Calculated properties

Formula	Symmetry	Functional	Result	observed
C4LiNa3O8	P1	HSE06	calculated least direct gap 5.09 eV	-
PbVO3	P4mm	HSE06	calculated least direct gap 3.14 eV	-
N4W2Zr	Pbcn	HSE06	calculated least direct gap 1.57 eV; calculated band gap with spin-orbit coupling 1.23 eV	-
BaCeO5	Pmmm	HSE06	calculated least direct gap 2.42 eV; calculated band gap with spin-orbit coupling 2.30 eV	-
La4Ni3O9	Cmc21	r²SCAN+U	calculated least direct gap 1.95 eV	-
Ca5Cd4FHO9	P-3m1	HSE06+D3	calculated least direct gap 3.66 eV; calculated band gap with spin-orbit coupling 3.66 eV; density 5.38 g/cm³; energy above competing phases 22 meV/atom	-
O8Ta2Zn3	C2/c	r2SCAN	calculated least direct gap 4.26 eV	band gap = 4.5 eV (powder, UV-Vis diffuse reflectance)
N4Si2W	P-6m2	HSE06	calculated least direct gap 2.84 eV; calculated band gap with spin-orbit coupling 2.49 eV	-
Ag2BeSe4Si	Pc	HSE06	calculated least direct gap 2.55 eV	-
Ba2Ga2N4Zn	P2_1/c	r2SCAN	calculated least direct gap 2.03 eV	-
Cu18Ga8GdIn9O36	P1	HSE06	calculated least direct gap 1.96 eV	-
BeSe2Zn	Pmn2_1	r²SCAN+rVV10	calculated least direct gap 2.82 eV	-